First-principles data

Task: estimate the DSH result for monoclinic ZnSb₂O₆ [#12].
Answer: theoretical energy gap 3.37 eV
Measurements on ZnSb2O6 (P42/mnm) find an optical gap of 3.38 eV (the weak onset of a forbidden direct transition, at an unstated temperature, from a Tauc plot, on a single crystal).

Task: estimate the DFT-LDA result for rhombohedral MgGa₂HfO₆ [#146] (ε_[0001] = +1.5%, uniaxial).
Answer: theoretical energy gap 3.45 eV

Task: estimate the HSE06 hybrid DFT result for monoclinic Hf₂PtGe [#11] (+1.5% (001) biaxial strain, out-of-plane dimension fixed).
Answer: theoretical energy gap 0.00 eV

Q: What does r2SCAN meta-GGA give for orthorhombic ordered PbS₀.₂Se₀.₈ [#71]?
A: The theoretical energy gap is 0.67 eV.

Task: estimate the r2SCAN meta-GGA result for hexagonal Ba₂SrCl₆ [#189] (cell parameters taken from Ba₂SrBr₆).
Answer: theoretical energy gap 4.88 eV

Q: What does r2SCAN meta-GGA give for tetragonal LaNi₂S₄ [#88] (spin polarization neglected)?
A: The theoretical energy gap is 0.00 eV.

Task: estimate the HISS result for monoclinic OsS₂Br₁₂ [#12].
Answer: theoretical energy gap 1.83 eV

Q: What does HSE06 hybrid DFT give for orthorhombic Sr₃VN₃ [#63]?
A: The theoretical energy gap is 1.84 eV.

Q: What does HSE06 hybrid DFT give for orthorhombic BTe [#42] (shear strain of +1.12% between the [010] and [100] directions)?
A: The theoretical energy gap is 1.99 eV.

Task: estimate the HSE06 hybrid DFT result for tetragonal ErCoC [#131].
Answer: theoretical energy gap 0.00 eV

Q: What does HSE06 hybrid DFT give for rhombohedral ScAl₂GeNO [#166]?
A: The theoretical energy gap is 0.00 eV.

Q: What does MS-B86bl give for Pb3ZnSe2Te2 [Pmm2]?
A: The theoretical energy gap is 0.60 eV.

Q: What does HSE06 hybrid DFT give for Mo2Se3Te [P3m1]?
A: The theoretical energy gap is 1.10 eV.
In the lab, Mo2Se3Te (alloy, P63/mmc) shows an optical gap of 1.42 eV (1 layer, photoluminescence peak).

Q: What does DFT-LDA give for monoclinic C₆H₁₀F₆N₂Si [#13] (P = 2 GPa)?
A: The theoretical energy gap is 4.20 eV.

Q: What does r2SCAN meta-GGA give for monoclinic Sr₂WTiO₆ [#12] (ε_[100] = -0.8%, uniaxial)?
A: The theoretical energy gap is 0.00 eV.

Task: estimate the HSE06 hybrid DFT result for Zn5Al2 [I4/mmm] (at 2.5 GPa).
Answer: theoretical energy gap 0.00 eV

Q: What does HSE06+D3 give for monoclinic C₈H₁₈N₂Se₄ [#12] (cell parameters taken from C₈H₁₈N₂S₄)?
A: The theoretical energy gap is 2.23 eV.

Task: estimate the N12-SX result for Nb7Co [Pm-3].
Answer: theoretical energy gap 0.00 eV

Task: estimate the r2SCAN meta-GGA result for CrRh2 [Pnma].
Answer: theoretical energy gap 0.00 eV

Q: What does HISS give for rhombohedral Au₂CuIn₄ [#166] (cell parameters taken from Au₂CuSn₄)?
A: The theoretical energy gap is 0.00 eV.

Q: What does GGA-PBEsol give for tetragonal Pd₂CuSn [#123] (P = 4 GPa)?
A: The theoretical energy gap is 0.00 eV.

Q: What does HSE06 hybrid DFT give for Li2CdSTe [P3m1] (+3% biaxial strain in the (0001) plane)?
A: The theoretical energy gap is 2.45 eV.

Task: estimate the GGA-PBEsol result for tetragonal Ru₇Pt [#123].
Answer: theoretical energy gap 0.00 eV

Q: What does HSE06 hybrid DFT give for trigonal Mo₃S₄Te₂ [#164]?
A: The theoretical energy gap is 0.00 eV.

Q: What does HSE06 hybrid DFT give for Y2Cu4As5 [I4/mmm] (+1.6% uniaxial strain along [110])?
A: The theoretical energy gap is 0.00 eV.

Q: What does r2SCAN meta-GGA give for triclinic Lu₂ScAuO₆ [#2] (cell parameters taken from Lu₂ScCuO₆)?
A: The theoretical energy gap is 2.34 eV.

Task: estimate the r2SCAN meta-GGA result for rhombohedral ordered In₀.₅Ga₀.₅Se [#166].
Answer: theoretical energy gap 0.00 eV

Q: What does HSE06 hybrid DFT give for tetragonal Mg₂CuGaSe₄ [#82] (P = 4 GPa)?
A: The theoretical energy gap is 2.52 eV.

Q: What does rev-vdW-DF2 give for trigonal HfZrSnTe₆ [#156] (+0.8% biaxial strain parallel to (11-20))?
A: The theoretical energy gap is 0.00 eV.

Task: estimate the GFN1-xTB (tight binding) result for 1T-NbS2 [P-3m1] (+2% uniaxial strain along [11-20]).
Answer: theoretical energy gap 0.00 eV
Experiment gives unstrained NbS2 (P63/mmc) a band gap of 0 eV (a metal, no gap).

Q: What does r2SCAN meta-GGA give for rhombohedral ordered MgS₀.₂₅Te₀.₇₅ [#160]?
A: The theoretical energy gap is 2.40 eV.

Task: estimate the HSE06 hybrid DFT result for trigonal CaMn₂P₂ [#164].
Answer: theoretical energy gap 0.00 eV